Computed values

| Compound | Symmetry | System | Theory | Remark | Result | experimental value |
|---|---|---|---|---|---|---|
| orthorhombic RuIrCu2Al8 | C222 | neutral copper vacancy (next to 8 Al and 2 Ru), 36 atoms per supercell | HLE17 | - | density of states within about 0.4 eV of the Fermi energy 0.389 states/eV per atom | - |
| tetragonal Mg4Sc5Au | P4/mmm | neutral scandium vacancy (site 1 of 3), 40-atom supercell, elemental reference states | PET-OMAD-S (machine-learned potential) | - | E_form 1.3 eV | - |
| monoclinic HfS3 | P2_1/m | iodine on the sulfur site (site 3 of 3), 1/24 substitution | HSE06+D3(BJ) | - | theoretical energy gap between occupied and unoccupied states 0.000 eV | - |
| orthorhombic V5Sn | Cmmm | - | DFT (r2SCAN) | - | atomic volume 14 A^3/atom | - |
| tetragonal NbTe4 (100) surface | P4/mcc | t_film = 19.5 Å | BEEF-vdW | - | surface energy 0.2 J/m² | - |
| rhombohedral In2Ga3PSb4 (11-20) surface | R3m | t_film = 4.3 Å | HSE12s+SOC | - | theoretical band gap 1.7 eV | - |
| MgCuAgI4 | I-4 | - | OFR2 | - | atomic volume 33 A^3/atom | - |
| TeSe2 | - | 2D sheet | DFT (PBEsol) | - | E_vac − E_CBM 5.1 eV | - |
| orthorhombic Ta3W3Mo2 | Amm2 | hafnium on the tantalum site (next to 2 Mo, 2 Ta and 4 W), 1/12 substitution | DFT (r2SCAN) | - | unit-cell parameter a 4.536 angstrom; b-axis lattice constant 9.079 angstrom; c-axis lattice parameter 6.419 angstrom; average bond length at the dopant site (8 nearest neighbors) 2.805 angstrom; relative change in volume per atom 0.431 % | - |
| tetragonal Sc2ZrAlC | P4/mmm | boron on the carbon site, 1/6 substitution | MS1 | doubtful: it includes the strain energy of another functional's geometry | substitution energy E_sub 1.2 eV | - |
| tetragonal Ba4SbBiO (100) surface | I4mm | t_film = 5.2 Å | DFT (PBEsol) | - | theoretical band gap 0.7 eV | - |
| TaWMo4Al2 | R-3m | Hf substituting for Ta, 1 in 4 | DFT (r2SCAN) | - | density of states within about 0.4 eV of the Fermi energy 0.937 states/eV per atom | - |
| cubic ZrRuNiIn | F-43m | - | DFT (PBEsol) | - | lowest optical-branch frequency at the BZ center (negative for an imaginary mode) 152.3 cm^-1 | - |
| tetragonal CrPt2Au | P4/mmm | zinc on the platinum site, 1/16 substitution | PET-OMat-S (machine-learned potential) | - | substitution energy E_sub -0.2 eV | - |
| CaSn2S5 | Pmmn | - | PET-OMat-S+D3(BJ) (machine-learned potential) | - | atomic volume 26 A^3/atom | - |
| tetragonal PrFe2Si2 | I4/mmm | - | DFT (r2SCAN) | doubtful: it relaxed to a cell whose proportions differ from the given one's by over 8% | atomic volume 16 A^3/atom | volume = 16.21 Å³/atom (diffraction) |
| Fe5Co | P-1 | - | DFT (PBEsol) | doubtful: it relaxed to a cell whose proportions differ from the given one's by over 8% | longitudinal wave speed cL in a polycrystal 6.269 km/s; transverse elastic wave velocity in the polycrystal 3.420 km/s; θD^el 510.7 K | - |
| hexagonal BaFeO3 | - | rhodium on the iron site (site 1 of 2), 1/6 substitution | hybrid DFT (HSE06) | doubtful: the cell isn't fully relaxed | density of states within about 0.4 eV of the Fermi energy 0.067 states/eV per atom; spin polarization around the Fermi energy -85.61 %; M_tot per cell 23 μB; largest local spin magnetic moment μ_spin 4.080 μB | - |
| monoclinic Rb2Cu2ZrS4 (010) surface | C2/m | t_film = 7.6 Å | hybrid DFT (HSE06) | - | ionisation energy 4.8 eV | - |
| δ-Pd2Al3 | P-3m1 | copper on the aluminum site (11-fold site), 5.56% Cu-doped | DFT (r2SCAN) | - | density of states within about 0.4 eV of the Fermi energy 0.259 states/eV per atom | - |
| orthorhombic SnTeS4 | Pmn2_1 | bismuth on the tellurium site, 1/4 substitution | DSH | - | theoretical energy gap between occupied and unoccupied states 0.000 eV | - |
| MgNbCo2 | - | slab cut parallel to the (110) plane, thickness ~11 Å, Ga replacing the outermost Mg atoms | hybrid DFT (HSE06) | - | theoretical band gap 0.0 eV | - |
| monoclinic ZrTi3V2C6 | C2/m | - | DFT (r2SCAN) | - | unit-cell parameter a 10.17 angstrom; b-axis lattice constant 3.065 angstrom; c-axis lattice parameter 8.685 angstrom; D_calc 5.540 g/cc; nearest-neighbor distance averaged over all atoms 2.110 angstrom; conventional unit-cell parameter β 115.2 ° | - |
| tetragonal HfNb4N5 (100) surface | I4/m | t_film = 3.5 Å | HISS | - | theoretical band gap 0.0 eV | - |